Compound  Symmetry  Case  Method  Remark  Ionization potential [eV]  observed
MgCdZn2Te4  P3m1  (11-20) surface, 8.8 Å film  r2SCAN+rVV10  -  5.8  -
Ag2HgSe3SiTe(010)  Cm  16.7 Å film  DFT-PBEsol  -  5.6  -
BaHfSe3(001)  Cmcm  10.4 Å film  hybrid DFT (HSE06)  -  5.2  -
RbCoBiCl6  P312  (11-20) surface, 13.4 Å film  DFT (r2SCAN)  -  6.1  -
YAgS2  P3m1  (11-20) surface, 6.0 Å film  r2SCAN+D3(BJ)-ATM  -  5.2  -
wurtsalt N2ZnZr(11-20)  -  8.2 Å film  DFT (LDA)  -  4.7  -
Hg2ZnO3  Cmc21  (100) surface, 10.5 Å film  r2SCAN+D3(BJ)  -  5.4  -
CsLaTe2(11-20)  R3m  11.7 Å film  hybrid DFT (HSE06)  -  4.5  -
HfSSe  C2/m  2D sheet, 3 layers  HISS  -  6.8  -
As3Ga5PSb(010)  Cm  6.0 Å film  HISS+SOC  -  5.6  -
SnI2  C2/m  sheet, 1 layer  DFT (r2SCAN)  -  6.0  SnI2 (C2/m): ionisation energy = 5.64 eV (film, UPS)
FNbO3Rb2(100)  I4mm  6.0 Å film  r2SCAN+D3(BJ)  -  4.1  -
As2GaIn4Sb3(100)  Imm2  8.9 Å film  DFT (LDA)  -  4.7  -
Al3As3Ga2Sb2(100)  I-4m2  8.3 Å film  DFT (r2SCAN)  -  5.0  -
HfMg2O4(100)  C2/m  15.8 Å film  mTASK  -  6.2  -
CdPb4Te5(100)  C2/m  3.9 Å film  HISS  -  4.9  -
AlCl3  -  sheet  DFT (LDA)  -  8.1  -
Ca2SiO4  C2/c  (001) surface, 8.9 Å film  DFT (r2SCAN)  -  6.7  -
yttrium zirconate(010)  C2/m  9.4 Å film  HSE12  -  7.1  -
GaIn2P2Sb(010)  Imm2  6.3 Å film  hybrid DFT (HSE06)  -  4.8  -
LiLuTe2(11-20)  P-3m1  6.3 Å film  DFT (LDA)  -  5.3  -
HfSeHBr  -  sheet  DFT-PBEsol  doubtful  6.1  -
MgTe3Zn2(100)  I-4m2  4.4 Å film  HISS  -  6.4  -
Hg2Te3Zn(11-20)  P3m1  6.7 Å film  DFT (r2SCAN)  -  5.2  -
η-uranyl oxide(100)  -  10.4 Å film  DFT (r2SCAN)  -  7.2  -
CsNaTe(100)  P4/nmm  10.5 Å film  DFT (r2SCAN)  -  3.7  -
KHgSe  C2/m  (001) surface, 7.2 Å film  DFT-PBEsol  -  3.3  -
ScO2  C2/m  (010) surface, 5.0 Å film  DFT (r2SCAN)  -  4.5  -
Cd2MgSTe2(010)  Imm2  13.2 Å film  hybrid DFT (HSE06)  -  6.0  -
double perovskite InNbO6Sr2(010)  P21/c  8.6 Å film  HISS  -  7.3  -
PbTe  P63/mmc  (11-20) surface, 13.5 Å film  HISS  -  4.9  PbTe (Fm-3m): ionisation energy = 5 eV (photoemission threshold)
HfSSe3Sn  -  neutral point defect S_Sn in a sheet, 24-atom cell  MS1  doubtful  6.1  -